Calculated properties

* orange HgI2 in P42/nmc: r2SCAN+rVV10 K$_{0}$ 14 GPa; vs experiment: HgI2 (tetragonal, P42/nmc): bulk modulus 15.08 GPa (293 K, adiabatic, Hill average from single-crystal constants, ultrasonic pulse)
* hexagonal TiBeC in P6$_{3}$/mmc: r²SCAN theoretical E$_{gap}$ 0.00 eV
* rhombohedral BiFeO$_{3}$: PBEsol+U, of the electrons alone, at long wavelengths birefringence δ 0.187, refractive index 2.893; vs experiment: size of the birefringence 0.34 (at 550 nm, optically negative, 297 K, retardation measured on an oblique cut); BiFeO3 (rhombohedral perovskite, R3c): refractive index 2.6 (at 445 nm, 298 K, approximate peak value, sol-gel film on Si, trace Bi2Fe4O9, spectroscopic ellipsometry)
* monoclinic Ga$_{15}$P$_{5}$Se$_{11}$ in Cm: r2SCAN+rVV10 theoretical E$_{gap}$ 0.97 eV
* hexagonal Cr$_{3}$N in P6$_{3}$22: GGA-PBEsol modulus of rigidity (G) 153 GPa, tensile modulus 390 GPa
* Cs2Tl8Al10HfGe9O40 in P1: HSE total magnetic moment per atom 0.00 μ_B/atom
* trigonal Cs$_{2}$Se$_{6}$O$_{12}$(SeO$_{4}$) in P3: r²SCAN modulus of rigidity (G) 6 GPa, tensile modulus 16 GPa
* cubic FeBe$_{4}$Si in F$\bar{4}$3m: Meep, on r2SCAN with the gap of HSE06 ER of the wire-grid polarizer (WGP) at 365 nm 48.1 dB, wire-grid transmission for the passed polarisation at 365 nm 53 %
* tetragonal Sc$_{2}$Nb$_{2}$C$_{3}$ in P4/mmm: r²SCAN average volume per atom 13.2 A^3/atom
* orthorhombic MgBe$_{2}$S$_{3}$ in Cmc2$_{1}$: HSEsol theoretical minimum direct band gap 4.88 eV, density 2.33 g/cm³, signed distance to the hull of all other phases (positive above) 51 meV/atom
* trigonal CuPd$_{2}$Ir$_{3}$O$_{6}$ in P$\bar{3}$m1, (01$\bar{1}$1) slab: r²SCAN WF 4.95 eV
* RhCuAl2 in Fm-3m: r²SCAN mean interband contribution to Im ε between 800 and 2500 nm 11.3, volume-normalized absorption cross-section of a small spherical particle in water, averaged over λ = 700–1350 nm 2.9 μm² per μm³, volume-normalized absorption cross-section of a small spherical particle in water, averaged over λ = 400–700 nm 25.6 μm² per μm³
* monoclinic Mo$_{4}$O$_{11}$F in Pc: r2SCAN+U total magnetic moment per atom 0.00 μ_B/atom
* tetragonal NiCuGa$_{4}$ in P4/mmm: r²SCAN average volume per atom 15.3 A^3/atom
* tetragonal Tc$_{3}$Ni in I4/mmm: r²SCAN modulus of rigidity (G) 127 GPa, tensile modulus 334 GPa
* orthorhombic SbAs in Pnma: r2SCAN+rVV10 density 5.99 g/cm³, signed distance to the hull of all other phases (positive above) 15 meV/atom, atomisation energy per atom 2.92 eV atom⁻¹; vs experiment: SbAs (allemontite, R-3m): density 6 g/cm³
* zinc-blende CdSe in F$\bar{4}$3m, temperature: 300: Boltzmann equation in r2SCAN+rVV10 average κ$_{lat}$ (r2SCAN+vdW, 300 K) 7 W m⁻¹ K⁻¹, minimum principal component of κ$_{ph}$(300 K) from the BTE at the r²SCAN level 7.03 W m⁻¹ K⁻¹, highest-to-lowest directional ratio of lattice thermal conductivity κ$_{l}$ at 300 K obtained by solving the BTE with r2SCAN force constants 1.00, ⟨Γ/ω⟩ (phonon BTE, r2SCAN, 300 K) 2.58 %, proportion of κ$_{L}$ due to wave-like phonon tunnelling at 300 K (Boltzmann equation, r2SCAN) 1.76 %; vs experiment: CdSe (P63mc): thermal conductivity 0.063 W/(cm K), or 6.3 W/(m K) (300 K)
* cubic BiIrTe in P2$_{1}$3: r2SCAN+rVV10 density 12.56 g/cm³, signed distance to the hull of all other phases (positive above) -96 meV/atom, atomisation energy per atom 4.51 eV atom⁻¹; vs experiment: BiIrTe (pyrite type, Pa-3): density 12.79 g/cm³ (298 K, X-ray density)
* hexagonal MnCo$_{6}$As$_{4}$ in P$\bar{6}$m2: phonons alone in PBEsol, with the spins held in order, at 300 K electronic mean free path ℓ (300 K, phonon scattering only) 5.9 nm, ρ$_{ph}$(300 K) 64.01 uOhm cm
* tetragonal Sr$_{4}$PtAs$_{2}$ in I$\bar{4}$2d, temperature: 300: Boltzmann equation in r2SCAN isotropic average of the lattice thermal conductivity tensor at 300 K (Boltzmann transport, r2SCAN meta-GGA) 1.07 W m⁻¹ K⁻¹, minimum principal component of κ$_{ph}$(300 K) from the BTE at the r²SCAN level 1.00 W m⁻¹ K⁻¹, highest-to-lowest directional ratio of lattice thermal conductivity κ$_{l}$ at 300 K obtained by solving the BTE with r2SCAN force constants 1.20, ⟨Γ/ω⟩ (phonon BTE, r2SCAN, 300 K) 2.34 %, proportion of κ$_{L}$ due to wave-like phonon tunnelling at 300 K (Boltzmann equation, r2SCAN) 20.51 %
* tetragonal SrAcGaTiO$_{6}$ in P4$_{2}$/mmc: PBE0 theoretical minimum direct band gap 5.56 eV, theoretical band gap including spin-orbit coupling 5.56 eV, density 7.30 g/cm³, signed distance to the hull of all other phases (positive above) 7 meV/atom
* tetragonal Li$_{2}$BaSiSe$_{4}$ in I$\bar{4}$2m, carriers: holes: PBEsol, with HSE06's band energies acoustic scattering fraction of the p-type resistivity ρ$_{ac}$/ρ (nearest 5%) 0.00 %, HSE06 valence-band density-of-states mass 0.74 m0
* CdBe4Te5 in I-4, temperature: 300: r2SCAN+rVV10 largest principal value of the r2SCAN BTE lattice thermal conductivity tensor at 300 K 11.74 W m⁻¹ K⁻¹, isotope-pure κ$_{ph}$ at T = 300 K, averaged over directions (BTE, r2SCAN) 12.45 W m⁻¹ K⁻¹, fractional four-phonon contribution to the inverse lifetime of heat-carrying phonons at 300 K from Boltzmann transport theory at the r2SCAN level 6.9 %, MFP below which phonons contribute 50% of κ$_{lat}$ at 300 K (r²SCAN, BTE) 185.5 nm, lattice thermal conductivity κ$_{a}$ at 300 K from r2SCAN BTE calculations 11.74 W m⁻¹ K⁻¹, lattice thermal conductivity along the b axis at 300 K (BTE, r2SCAN) 11.74 W m⁻¹ K⁻¹
* monoclinic BaSiC in P2, compare: mixture: BEEF-vdW against the same mixture relaxed again BEEF-vdW energy relative to the mixture of competing phases 114 meV/atom